{"compound": "rhombohedral B2O3", "space_group": "R-3c", "method": "rev-vdW-DF2", "remark": "without LO-TO splitting", "highest phonon wavenumber at q = 0 (without LO–TO splitting) [cm^-1]": 1261}
{"compound": "L10 ZnPt", "system": "-2.4% biaxial strain in the (001) plane", "method": "MACE-MPA-0 (machine-learned potential)", "remark": "without LO-TO splitting", "highest phonon wavenumber at q = 0 (without LO–TO splitting) [cm^-1]": 183}
{"compound": "W3AlC2", "space_group": "P63/mmc", "method": "PET-MAD-S 1.6 (machine-learned potential)", "remark": "without LO-TO splitting", "highest phonon wavenumber at q = 0 (without LO–TO splitting) [cm^-1]": 672}
{"compound": "Pb3Hg2ZnTe6", "space_group": "P3m1", "method": "PET-MAD-S 1.6 (machine-learned potential)", "remark": "without LO-TO splitting", "highest phonon wavenumber at q = 0 (without LO–TO splitting) [cm^-1]": 155}
{"compound": "cubic TlAgLu2", "space_group": "Fm-3m", "system": "at 6 GPa", "method": "rev-vdW-DF2", "remark": "doubtful: the pseudopotential, basis or grid may have caused an error; without LO-TO splitting", "highest phonon wavenumber at q = 0 (without LO–TO splitting) [cm^-1]": 110}
{"compound": "tetragonal Zr2GeSiS2", "space_group": "P-4m2", "system": "-0.8% biaxial strain in the (001) plane", "method": "PET-OMat-S (machine-learned potential)", "remark": "without LO-TO splitting", "highest phonon wavenumber at q = 0 (without LO–TO splitting) [cm^-1]": 311}
{"compound": "ScFeTa2O8", "space_group": "Imm2", "method": "SevenNet-0 (machine-learned potential)", "remark": "without LO-TO splitting", "highest phonon wavenumber at q = 0 (without LO–TO splitting) [cm^-1]": 793}
{"compound": "tetragonal SnSe2", "space_group": "I-42d", "method": "PBE", "remark": "without LO-TO splitting", "highest phonon wavenumber at q = 0 (without LO–TO splitting) [cm^-1]": 231}
{"compound": "orthorhombic Sn2InCuO6", "space_group": "Pmm2", "method": "MACE-MPA-0 (machine-learned potential)", "remark": "without LO-TO splitting", "highest phonon wavenumber at q = 0 (without LO–TO splitting) [cm^-1]": 606}
{"compound": "1T-PtSe2", "space_group": "P-3m1", "system": "+2% biaxial strain in the (0001) plane", "method": "vdW-DF-cx", "remark": "without LO-TO splitting", "highest phonon wavenumber at q = 0 (without LO–TO splitting) [cm^-1]": 212}
{"compound": "tetragonal GeSi5", "space_group": "I-4m2", "system": "-0.75% biaxial strain in the (001) plane", "method": "Tersoff (force field)", "remark": "without LO-TO splitting", "highest phonon wavenumber at q = 0 (without LO–TO splitting) [cm^-1]": 531}
{"compound": "rhombohedral Ru4Ge3Pb", "space_group": "R3", "method": "PET-MAD-S 1.6+D3(BJ) (machine-learned potential)", "remark": "without LO-TO splitting", "highest phonon wavenumber at q = 0 (without LO–TO splitting) [cm^-1]": 278}
{"compound": "WC-type MoN", "system": "-1.5% biaxial strain in the (0001) plane", "method": "PET-OMat-S (machine-learned potential)", "remark": "without LO-TO splitting", "highest phonon wavenumber at q = 0 (without LO–TO splitting) [cm^-1]": 447}
{"compound": "TiO2 (anatase)", "system": "-0.75% uniaxial strain along [001]", "method": "PET-OMat-S (machine-learned potential)", "remark": "without LO-TO splitting", "highest phonon wavenumber at q = 0 (without LO–TO splitting) [cm^-1]": 602, "experiment": "unstrained TiO2 (anatase, I41/amd): highest zone-centre phonon = 639 cm⁻¹ (powder, Raman)"}
{"compound": "cubic InTi3N4", "space_group": "Pm-3m", "method": "PET-OMAD-S (machine-learned potential)", "remark": "without LO-TO splitting", "highest phonon wavenumber at q = 0 (without LO–TO splitting) [cm^-1]": 643}
{"compound": "wurtzite GaSb", "space_group": "P6_3mc", "system": "+1% biaxial strain in the (0001) plane", "method": "PBEsol", "remark": "without LO-TO splitting", "highest phonon wavenumber at q = 0 (without LO–TO splitting) [cm^-1]": 215, "experiment": "GaSb (F-43m): highest zone-centre phonon = 226 cm⁻¹ (by Raman scattering, on a bulk sample)"}
{"compound": "trigonal Au2Li", "space_group": "P-3m1", "system": "+1.2% biaxial strain in the (0001) plane", "method": "PBEsol", "remark": "without LO-TO splitting", "highest phonon wavenumber at q = 0 (without LO–TO splitting) [cm^-1]": 404}
{"compound": "rhombohedral CdCl2", "space_group": "R-3m", "system": "+2% biaxial strain in the (0001) plane", "method": "PBE+D3(BJ)", "remark": "without LO-TO splitting", "highest phonon wavenumber at q = 0 (without LO–TO splitting) [cm^-1]": 219}
{"compound": "trigonal SnCdCu2O4", "space_group": "P-3m1", "method": "MACE-MPA-0 (machine-learned potential)", "remark": "without LO-TO splitting", "highest phonon wavenumber at q = 0 (without LO–TO splitting) [cm^-1]": 642}
{"compound": "δ-WN", "space_group": "P-6m2", "system": "-1.5% biaxial strain in the (11-20) plane", "method": "PBE", "remark": "without LO-TO splitting", "highest phonon wavenumber at q = 0 (without LO–TO splitting) [cm^-1]": 489}
{"compound": "half-Heusler PtTiGe", "method": "r2SCAN", "remark": "without LO-TO splitting", "highest phonon wavenumber at q = 0 (without LO–TO splitting) [cm^-1]": 251}
{"compound": "rhombohedral NiCoMo2Si2", "space_group": "R-3m", "method": "PET-OMat-S (machine-learned potential)", "remark": "without LO-TO splitting", "highest phonon wavenumber at q = 0 (without LO–TO splitting) [cm^-1]": 289}
{"compound": "tetragonal Co2As", "space_group": "P4/nmm", "method": "PET-OMat-S (machine-learned potential)", "remark": "without LO-TO splitting", "highest phonon wavenumber at q = 0 (without LO–TO splitting) [cm^-1]": 319}
{"compound": "trigonal Nb2C", "space_group": "P-3m1", "system": "-1% biaxial strain in the (0001) plane", "method": "MACE-MPA-0 (machine-learned potential)", "remark": "without LO-TO splitting", "highest phonon wavenumber at q = 0 (without LO–TO splitting) [cm^-1]": 566}